At the PBEsol level, As at the Cu position in ZnCu2GeTe4 in I-42m, #121 (1-in-8 replacement) (remark: doubtful) shows a substitution energy of 1.9 eV.
At the LDA level, Sc2SrTe4 in P21/m, #11 shows a calculated electronic gap between occupied and empty levels of 0.116 eV.
At the GW (G₀W₀@r2SCAN) level, AlAgO2 in I-42d, #122 shows a calculated energy gap of 2.4 eV. In experiments on AlAgO2 (Pna21), the optical gap is 2.95 eV (at an unstated temperature, on a powder).
According to r2SCAN, WCaBa2O6 (010) in C2/m, #12 (11.8 Å thick film) has a calculated energy gap of 3.2 eV. Measurements on bulk WCaBa2O6 (I4/m) find an optical gap of 3.6 eV (at room temperature, from the onset of optical absorption).
At the LDA level, the (001) surface of MgHfSb in P4/nmm (14.7 Å film) (remark: doubtful: it includes the strain energy of another functional's geometry) shows a surface formation energy of 0.7 J/m².
According to PBEsol, BiIrS in Pca21, #29 has a formation enthalpy of -0.3 eV/atom.
According to HSE06, OsThSi3 (100) in I4mm, #107 (6.3 Å thick film) (remark: doubtful: it includes the strain energy of another functional's geometry) has a surface formation energy of 1.7 J/m².
At the MS-B86bl level, Al4ZrHf in F-43m, #216 shows a near-Fermi-level density of states (DOS, window half-width ≈ 0.4 eV) of 0.359 states/eV per atom.
According to r2SCAN, In2NbTa2Se6 (10-11) in R32, #155 (10.1 Å thick film) has a calculated energy gap of 0.0 eV.
At the LDA level, ZrS (100) in P4/nmm, #129 (12.5 Å thick film) (remark: doubtful: it includes the strain energy of another functional's geometry) shows a surface formation energy of 1.6 J/m².
According to PET-OMAD-S (machine-learned potential), the (001) surface of Ba4AgGe in C2/c (9.2 Å film) has a surface formation energy of 0.3 J/m².
At the rSCAN level, Li substituting for Si in thortveitite (Sc2Si2O7) in C2/m (1 in 6) shows a net μ_spin per cell of 3 μB and a largest on-site spin moment of 0.622 μB.
At the PET-MAD-S 1.6 (machine-learned potential) level, Ti5As2S in Pbam (remark: without LO-TO splitting) shows a highest phonon wavenumber at q = 0 (without LO–TO splitting) of 447 cm-1.
At the r2SCAN level, a two-dimensional structure of PtSe2 shows an ionisation energy of 6.0 eV.
At the LDA level, SrRbCl2Br (101) in P4/mbm, #127 (9.4 Å thick film) (remark: doubtful: it includes the strain energy of another functional's geometry) shows a surface formation energy of 0.4 J/m².
According to r2SCAN, the (10-10) surface of Sc3PdAl3Si2 in P-62m (17.1 Å film) has an electron work function of 3.3 eV.